Simulation summary

CaLaMgO₆Ta in Pc, #7 / DFT-r2SCAN / formation energy -3.4 eV/atom
O₃Pb₂ in P2₁/c, #14 / DFT-HSE06 / formation energy -0.9 eV/atom; vs measured: formation enthalpy = -491.7 kJ/mol, or -1.019 eV/atom (298 K)
AuK₃S₂ in R3̄c, #167 / DFT-HSE06 / formation energy -1.1 eV/atom
ordered ZnTe₀.₅S₀.₅ in I4̄2d, #122 / DFT-r2SCAN / formation energy -0.7 eV/atom
NaLiZnSe2 in P3m1 / DFT-r2SCAN / formation energy -1.2 eV/atom
chalcopyrite As₂BeGe / DFT-HSE06 / formation energy -0.2 eV/atom
cubic Laves phase HfW₂ / DFT-r2SCAN / formation energy -0.2 eV/atom
ordered Hf₀.₅Ti₀.₅C in R3̄m, #166 / DFT-r2SCAN / formation energy -1.0 eV/atom
BaLaO in P4/nmm / DFT-r2SCAN / formation energy -2.0 eV/atom
CrB-type AlZr / DFT-r2SCAN / formation energy -0.5 eV/atom; vs measured: formation enthalpy = -85 kJ/mol
O₄PbTi in I4₁md, #109 / DFT-r2SCAN / formation energy -2.1 eV/atom
MnCoAl2 in P4/mmm / DFT-r2SCAN / formation energy -0.4 eV/atom
AuGaZr in P6̄m2, #187 / DFT-PBEsol / formation energy -0.7 eV/atom
Cd₃Cu₂O₁₆P₄ in P1, #1 / r²SCAN+U / formation energy -1.9 eV/atom
Fe₃Si in Pm3̄n, #223 / DFT-r2SCAN / formation energy -0.2 eV/atom; vs measured: Fe3Si (Fm-3m): formation enthalpy = -81 kJ/mol
AlInS₃ in P6₁, #169 / r²SCAN+rVV10 / formation energy -1.0 eV/atom
Ba2AsBr in R-3m / DFT-r2SCAN / formation energy -1.9 eV/atom
TiTaOs2 in Fm-3m / DFT-r2SCAN / formation energy -0.6 eV/atom
Cs₂O₃Ti in Cmcm, #63 / DFT-HSE06 / formation energy -2.4 eV/atom
AlN₃Zr₄ in P6₃/mmc, #194 / DFT-r2SCAN / formation energy -1.6 eV/atom
Ca3Ni4As4 in Immm / DFT-r2SCAN / formation energy -0.8 eV/atom
ordered Cd₀.₇₅Zn₀.₂₅S in I4̄2m, #121 / DFT-r2SCAN / formation energy -0.8 eV/atom
V2Ni in P42/mnm / DFT-r2SCAN / formation energy -0.2 eV/atom
FePTa in Pnma, #62 / DFT-r2SCAN / formation energy -0.7 eV/atom